First-principles data

## CoNi2Zn (P4/mmm, no. 123)
AM05 results
net spin moment: 0.60 μB per atom

## Na2Ba2UO2S4 (P-1, no. 2), +3% equibiaxial strain in (001)
PET-OMat-S (machine-learned potential) results
volume per atom: 24.8 Å3/atom
experiment: unstrained Na2Ba2UO2S4 (P-1): volume = 22.92 Å³/atom (100 K, diffraction)

## Al4As3N (Pm-3m, no. 221), same cell size and shape as Ga4As3N
hybrid DFT (HSE06) results
remark: doubtful
density of states N(E) averaged over approximately E_F ± 0.2 eV: 0.232 states/eV per atom

## Pt5NiZn4 (P4/mmm, no. 123)
WC results
remark: doubtful
spin polarisation near the Fermi level: -40.63 %

## Cr2FeN (P63/mmc, no. 194)
TM results
density of states N(E) averaged over approximately E_F ± 0.2 eV: 0.980 states/eV per atom

## Ga4Bi2SeS (I-4m2, no. 119)
rev-vdW-DF2 results
remark: doubtful: it includes the strain energy of another functional's geometry
heat of formation: -0.17 eV/atom

## In5Ga3Se7S (P3m1, no. 156), at 2 gigapascals
rev-vdW-DF2 results
volume per atom: 26.0 Å3/atom

## CdBe4S3Te2 (Imm2, no. 44)
PET-MAD-S 1.6 (machine-learned potential) results
volume per atom: 19.4 Å3/atom

## RbCdCO3F (P-6m2, no. 187)
DFT (LDA) results
electron effective mass: 0.39 m₀

## orthorhombic silver aluminium oxide
DFT (r2SCAN) results
electron effective mass: 0.39 m₀

## NbPdSi (Pnma, no. 62)
DFT (r2SCAN) results
volume per atom: 15.1 Å3/atom

## Ba3Pb2Si2 (Immm, no. 71)
N12 results
remark: doubtful: it includes the strain energy of another functional's geometry
heat of formation: -0.29 eV/atom

## Cd5MgSTe5 (Pmm2, no. 25)
GLLB-SC results
computed minimum vertical band gap: 1.675 eV

## PtCoCu6 (P4/mmm, no. 123), +2.4% (001) biaxial strain, out-of-plane dimension fixed
DFT (PBEsol) results
mean nearest-neighbour (NN) spacing: 2.552 Å
d_min(Cu–first shell): 2.527 Å
longest Cu–X distance (X = first-shell neighbor): 2.632 Å

## K3AuS2 (R32, no. 155)
hybrid DFT (HSE06) results
heat of formation: -0.85 eV/atom

## NbNi2Al (P4/mmm)
HSE12s results
density of states N(E) averaged over approximately E_F ± 0.2 eV: 0.430 states/eV per atom

## CuGe2O5 (P-1, no. 2), same cell size and shape as CdGe2O5
hybrid DFT (HSE06) results
computed band gap E_g: 2.98 eV

## AgScSe2 (P3m1, no. 156)
hybrid DFT (HSE06) results
computed band gap E_g: 2.01 eV

## Ca2IrGaO6 (C2/m, no. 12), +1.5% (010) biaxial strain, out-of-plane dimension fixed
DFT (r2SCAN) results
computed band gap E_g: 0.00 eV

## Li2PdSe2 (Cmc21, no. 36)
hybrid DFT (HSE06) results
computed minimum vertical band gap: 2.044 eV

## Cu3AgZn2Si2Te8 (C2, no. 5)
ωB97X results
computed band gap E_g: 5.13 eV

## C7H6FN3O4S2 (P1, no. 1), -1.2% equibiaxial strain in (001)
r2SCAN+D3(BJ) results
remark: doubtful: the cell isn't fully relaxed
computed minimum vertical band gap: 3.823 eV

## FeMnCo2Ni8 (P-31m, no. 162)
hybrid DFT (HSE06) results
remark: doubtful: it includes the strain energy of another functional's geometry
heat of formation: -0.09 eV/atom

## LuSb2O4Cl (P4/mmm)
DFT (r2SCAN) results
heat of formation: -2.19 eV/atom

## Y2Cr2C3 (C2/m, no. 12)
DFT (PBEsol) results
compression modulus: 168 GPa

## Hg3ZnSTe3 (R3m, no. 160)
PET-OMat-S (machine-learned potential) results
lowest ω_opt(Γ) (< 0 if imaginary): 16.70 cm-1

## Ti2HfS4Se2 (Cm, no. 8), at 2 gigapascals
OFR2 results
remark: doubtful: the gap is so narrow that the bands may be crossed or inverted
computed minimum vertical band gap: 0.290 eV

## Ba2NiP2 (I4/mmm, no. 139), at 3 gigapascals
DFT (r2SCAN) results
net spin moment: 0.39 μB per atom

## Ba2Sc2O5 (P4/mmm), at 9 GPa
MS2 results
electron effective mass: 0.70 m₀

## TiAl3-type Pd3In, [100], [001] shear strain component = +3.6%
SOGGA results
density of states N(E) averaged over approximately E_F ± 0.2 eV: 0.452 states/eV per atom
Fermi velocity averaged over the Fermi surface: 5.771 10⁵ m/s
strain energy: 6.049 meV per atom
shear stress σ_s: 3.450 GPa

## C10H8Cl2AgI2N2 (P-1, no. 2), -1.2% equibiaxial strain in (001)
DFT (LDA) results
density of states N(E) averaged over approximately E_F ± 0.4 eV: 0.110 states/eV per atom

## Cu2GeSe3 (copper germanium selenide) (Cc, no. 9), [100], [010] shear strain component = +2.4%
vdW-DF2 results
strain energy: 1.046 meV per atom
shear stress σ_s: 0.561 GPa